Calculated properties

- AlGaIn2O6 [Cm, monoclinic], +1% biaxial strain parallel to (001): DFT-LDA m_e* 0.21 m_0
- spinel Al2HgS4: PW91 computed direct gap E_g,dir 1.357 eV
- AlGa6Sb7 [R3m, rhombohedral], +2.4% uniaxial strain parallel to [0001]: GGA-PBE atomic volume 31 Å^3/atom
- SnGe2Te3 [Immm]: GGA-PBE formation enthalpy -0.1 eV/atom
- ZrSiC2 [P6_3mc, hexagonal]: r2SCAN+D3(BJ) (remark: without LO-TO splitting) ω_max(Γ) 829 cm⁻¹
- AgLi5O2S [P4/mmm, tetragonal]: GGA-PBEsol C13 41.93 GPa, C33 124.1 GPa, C44 13.23 GPa
- Fe5Co3Mn2 [P4/mmm]: GGA-PBEsol net magnetization 1.9 Bohr magnetons per atom
- Ga2InScO6 [R3, rhombohedral]: GGA-PBEsol m_e* 0.29 m_0
- Cu2Sb [P4/nmm, tetragonal], -1.5% biaxial strain parallel to (001): PBE+rVV10L density of states within about 0.2 eV of the Fermi energy 0.319 states/eV per atom
- Ge5Si3 [P3m1, trigonal], +1% biaxial strain parallel to (0001): PET-MAD-S 1.6 (machine-learned potential) (remark: without LO-TO splitting) ω_max(Γ) 399 cm⁻¹
- MnCrGa2 [Fm-3m], +2.25% shear strain between [110] and [001]: DFT-LDA net magnetization 1.0 Bohr magnetons per atom
- W2NbTaSe8 [Cmmm, orthorhombic]: GGA-PBE density of states within about 0.4 eV of the Fermi energy 0.479 states/eV per atom
- Ga2SiO5 [Pnma]: GGA-PBE formation enthalpy -2.2 eV/atom
- Sn3Zr5Se [P6_3/mcm, hexagonal], -0.8% biaxial strain parallel to (0001): GGA-PBEsol ε_⊥ (normal to the (0001) plane) 0.512 %
- Ta3V3B8 [Cm]: DFT-LDA (remark: doubtful: it includes the strain energy of another functional's geometry) formation enthalpy -0.8 eV/atom
- alpha-GeSe, +1.5% uniaxial strain parallel to [001]: rev-vdW-DF2 directionally averaged hole effective mass (harmonic mean) 0.372 m_0
- Cu2HgSnSe4 [I-4], +2% biaxial strain in the (001) plane, other dimensions held: GGA-PBE average nearest-neighbour interatomic distance 2.528 angstrom, shortest center-to-vertex distance in the Cu coordination polyhedron 2.463 angstrom, maximum first-shell Cu–neighbour separation r_max 2.492 angstrom
- CuCaOS [Pmmm, orthorhombic]: r²SCAN average v_F 6.597 10⁵ m/s
- Al8P3As5 [R3m, rhombohedral]: GGA-PBEsol computed band-gap energy 1.2 eV
- TiSn3S4Te4 [C2/m]: LAK density of states within about 0.4 eV of the Fermi energy 0.316 states/eV per atom
- PtCoSi [P63/mmc]: GGA-PBE atomic volume 13 Å^3/atom
- GeSiO4 [Cmmm, orthorhombic], under 6 GPa pressure: GW (G0W0 from PBE) computed direct gap E_g,dir 6.054 eV
- rhombohedral GaLaO3, +1.5% uniaxial strain parallel to [0001]: DFT-LDA m_e* 0.47 m_0
- GaInN2 [P3m1, trigonal], cell parameters taken from InAlN2: GW (G0W0 from PBE) computed direct gap E_g,dir 1.052 eV; vs experimental value: In0.5Ga0.5N (alloy, wurtzite, P63mc): band gap 1.75 eV (film, 295 K, optical absorption)
- ScGe2SbTe5 [P3m1, trigonal]: rev-vdW-DF2 m_e* 0.32 m_0
- K2TaNbO6 [P4mm], +1% biaxial strain in the (001) plane: r²SCAN (remark: doubtful) directionally averaged hole effective mass (harmonic mean) 1.488 m_0
- beta-WSi2: revPBE atomic volume 14 Å^3/atom; vs experimental value: WSi2 (I4/mmm): volume 13.48 Å³/atom (diffraction)
- Li5AuCl6 [R3, rhombohedral], +2.4% uniaxial strain parallel to [0001]: GGA-PBE a 6.778 angstrom, lattice parameter c 19.92 angstrom, ρ 2.794 g/cc, average nearest-neighbour interatomic distance 2.395 angstrom, shortest center-to-vertex distance in the Cl coordination polyhedron 2.384 angstrom, maximum first-shell Cl–neighbour separation r_max 2.653 angstrom
- ZrSi2O6 [C2], +2% uniaxial strain along [100], other dimensions held: GGA-PBE (remark: doubtful) directionally averaged hole effective mass (harmonic mean) 2.832 m_0
- Sc3InAlN5 [Cm]: PET-OMAD-S (machine-learned potential) formation enthalpy -1.4 eV/atom
- AlGaInP3 [P3m1, trigonal]: GW (G0W0 from LDA) computed band-gap energy 1.6 eV
- NbHfN2 [C2, monoclinic]: SCAN (remark: doubtful: it includes the strain energy of another functional's geometry) formation enthalpy -1.5 eV/atom